Crystal; Space group; Case; lab value; Method; Remark; Result
Ta3Zn; Pm-3n, #223; -; -; DFT (PBEsol); doubtful; density of states within about 0.2 eV of the Fermi level 1.282 states/eV per atom
C20H12N4NiS8; P-1; at 2 GPa; C20H12N4NiS8 (P-1) at ambient pressure: volume 13.13 Å³/atom (293 K, diffraction); r²SCAN+D3(BJ); -; volume 11.1 Å³ per atom
Ca2LaYCu2Se6; Pm, #6; -; -; DFT (PBEsol); -; volume 24.1 Å³ per atom
K2Ba2SbBi; P4mm; -; -; CAM-B3LYP; -; volume 51.5 Å³ per atom
HfAuZn4; P6/mmm, #191; under uniaxial strain of -0.8% in the [0001] direction; -; hybrid DFT (HSE06); -; computed band gap 0.00 eV
InB3NP3; Pm, #6; -; -; BEEF-vdW; -; "refractive index at 193 nm 1.594; extinction coefficient at 193 nm 2.179"
C6H6BIO2; P-1, #2; -; -; HSE06+D3; -; computed smallest direct gap 4.463 eV
YbNiIn2; Cmcm, #63; under uniaxial strain of -3% in the [010] direction; -; AM05; 4f levels left out; computed band gap 0.00 eV